{"formula": "LaRh2As2", "sg": "P4/nmm", "xc": "r2SCAN meta-GGA", "mean Bader charge on lanthanum atoms [e]": 1.60, "mean Bader charge on rhodium atoms [e]": -0.48, "mean Bader charge on arsenic atoms [e]": -0.32}
{"formula": "C10H14B2Cl4N2O4Pt", "sg": "P-1", "xc": "r2SCAN+rVV10", "hole effective mass at 2° from the a axis [m0]": 4.4, "hole effective mass at 13° from the c axis [m0]": 27}
{"formula": "rock salt RbI", "measured": "electron mass = 0.72 m_e (polaron mass, cyclotron resonance)", "xc": "r2SCAN+rVV10", "conduction-band effective mass [m0]": 0.35}
{"formula": "In2(O2)F6", "sg": "Fmmm", "xc": "r2SCAN+rVV10", "formation enthalpy [eV/atom]": -2.20}
{"formula": "BaIn4", "sg": "I4/mmm", "xc": "r2SCAN meta-GGA", "computed VBM–CBM gap [eV]": 0.00}
{"formula": "CaMnBi2", "sg": "P4/nmm", "measured": "volume = 28.05 Å³/atom (diffraction)", "xc": "r2SCAN+rVV10", "volume per atom [Å^3/atom]": 27.6}
{"formula": "H2TeCl6", "sg": "C2/c", "xc": "r2SCAN+rVV10", "mean Bader charge on hydrogen atoms [e]": 0.35, "mean Bader charge on tellurium atoms [e]": 1.85, "mean Bader charge on chlorine atoms [e]": -0.43}
{"formula": "LiHg2AlS4", "sg": "I-4", "xc": "r2SCAN meta-GGA", "conduction-band effective mass [m0]": 0.26}
{"formula": "MgHfRh2", "sg": "P4/mmm", "xc": "r2SCAN meta-GGA", "optical dielectric constant (real part, 633 nm)": -1.2, "imaginary permittivity ε″ at 633 nm": 20}
{"formula": "AuIrTe2", "sg": "R-3m", "xc": "r2SCAN+rVV10 shifted to the HSE06 gap", "computed onset energy in excess of the band gap Eg [eV]": 1.21, "direct absorption onset at α = 10 μm⁻¹ [eV]": 2.03, "direct contribution to the absorption coefficient at 589 nm [per μm]": 15, "η_max of an ideal 0.5 μm thick solar cell (direct transitions only) [%]": 6.2}
{"formula": "Ca8ZnCo3Si8O28", "sg": "P-4", "xc": "r2SCAN+U", "mean Bader charge on calcium atoms [e]": 1.66, "mean Bader charge on zinc atoms [e]": 1.35, "mean Bader charge on cobalt atoms [e]": 1.38, "mean Bader charge on silicon atoms [e]": 3.30, "mean Bader charge on oxygen atoms [e]": -1.61}
{"formula": "Hf3NiAu2Al3", "sg": "P-62m", "xc": "r2SCAN meta-GGA", "compression modulus [GPa]": 155}
{"formula": "KO3", "sg": "I4/mcm", "xc": "r2SCAN meta-GGA", "maximum spin moment within an atomic sphere [μ_B]": 0.30, "mean spin-splitting energy over the uppermost 1 eV of the occupied bands [eV]": 0.009, "average spin splitting in the lowest 1 eV of unoccupied states [eV]": 0.009, "stabilization energy of the best altermagnetic state over the best competing magnetic state [meV per magnetic atom]": 0.2}
{"formula": "CaLa3Ru", "sg": "Pmmm", "xc": "r2SCAN meta-GGA", "mean Bader charge on calcium atoms [e]": 0.51, "mean Bader charge on lanthanum atoms [e]": 0.49, "mean Bader charge on ruthenium atoms [e]": -1.99}
{"formula": "Ca3YIn12", "sg": "P4/mmm", "xc": "r2SCAN meta-GGA", "DOS(EF) [per eV per atom]": 0.41}
{"formula": "KSb5S8", "sg": "Pc", "xc": "r2SCAN+rVV10", "formation enthalpy [eV/atom]": -0.49}